Calculated properties

gallium ferrite (#194) | HSE06 hybrid DFT | calculated band gap 3.13 eV; vs experiment: FeGaO3 (Pna21): band gap = 2.7 eV (approximate value, photocatalyst sample)
IrBa2O4 (#10) | vdW-DF-cx | calculated band gap 0.00 eV; vs experiment: IrBa2O4 (I4/mmm): band gap = 0.11 eV (film, 295 K, optical absorption edge)